MoOCl<sub>2</sub> (C2/m) by B3LYP (remark: it relaxed far from the starting structure; in its own antiferromagnetic order) => magnetization M 0.00 μB/atom
bixbyite Gd<sub>2</sub>O<sub>3</sub> by rVV10 => volume 16.1 Å3/atom; vs experimental value: volume = 15.80 Å³/atom (293 K, diffraction)
pyrite-type NiSe2 (Pa-3) by MS2 => formation energy per atom -0.34 eV per atom; vs experimental value: formation enthalpy = -0.376 eV per atom (give or take 0.044, at 298 K)
Be3Al2Si6O18 (P6/mcc) by LAK => formation energy per atom -3.06 eV per atom; vs experimental value: formation enthalpy = -9007 kJ/mol (beryl, 298 K)
orthorhombic SnAg<sub>8</sub>Se<sub>6</sub>, at the r2SCAN geometry by HSE06 with spin-orbit coupling (remark: it relaxed far from the starting structure) => computed minimum direct band gap 0.79 eV; vs experimental value: band gap = 0.82 eV
chalcanthite (CuSO<sub>4</sub>·5H<sub>2</sub>O) by HSE06 => formation energy per atom -1.12 eV per atom; vs experimental value: formation enthalpy = -2279.6 kJ/mol for CuSO4(H2O)5 (chalcanthite, 298.15 K)
C15 Co<sub>2</sub>Zr (Fd-3m) by BLYP => magnetization M 0.10 μB/atom
CrYO<sub>4</sub> (I4<sub>1</sub>/amd) by r²SCAN => spin contribution to the Cr magnetic moment 0.81 μB
zircon VGdO<sub>4</sub> by HSEsol => unit-cell edge length a 7.159 Å, c 6.274 Å; vs experimental value: a = 7.18, c = 6.33 Å (powder XRD)
KDP-type NH<sub>6</sub>AsO<sub>4</sub> by HSEsol => formation energy per atom -0.99 eV per atom; vs experimental value: formation enthalpy = -1052 kJ/mol, or -0.9086 eV/atom (298 K)
cubic ZrC by optB86b-vdW => orientation-averaged shear modulus G 167 GPa, effective isotropic Young modulus Y 404 GPa, Poisson coefficient ν in the isotropic approximation 0.207, single-crystal elastic constant C11 486 GPa, single-crystal elastic constant C12 102 GPa, single-crystal elastic constant C13 102 GPa; vs experimental value: shear modulus = 173 GPa (face-centred cubic), Young's modulus = 400 GPa (ceramic, typical value), Poisson's ratio = 0.2, C11 = 472 GPa (single crystal, 298 K, carbon-deficient, ZrC0.89 to ZrC0.94), C12 = 98.7 GPa (cubic, single crystal, 298 K)
orthoferrosilite (FeSiO<sub>3</sub>) by r2SCANh (remark: in its own antiferromagnetic order) => magnetization M 0.00 μB/atom
schafarzikite (FeSb<sub>2</sub>O<sub>4</sub>) by HSE06+D3 (remark: D3 may have made this false; the highest of several in any direction) => LO(Γ) frequency 742 1/cm
farringtonite (Mg<sub>3</sub>P<sub>2</sub>O<sub>8</sub>) by PET-OMat (a learned potential that was trained on PBE), at its own relaxed structure and not DFT's => volume 12.7 Å3/atom; vs experimental value: volume = 12.18 Å³/atom (diffraction)
monoclinic CuF2 (P21/c) by vdW-DF-cx => formation energy per atom -1.52 eV per atom; vs experimental value: formation enthalpy = -128.8 kcal/mol, or -1.862 eV/atom (single crystal, 298.15 K, fluorine combustion calorimetry)
Ta<sub>2</sub>Tl<sub>4</sub>S<sub>11</sub> (P-1) by revPBE+D3 (remark: D3 may have made this false; it relaxed far from the starting structure) => volume 27.8 Å3/atom; vs experimental value: volume = 25.74 Å³/atom (diffraction)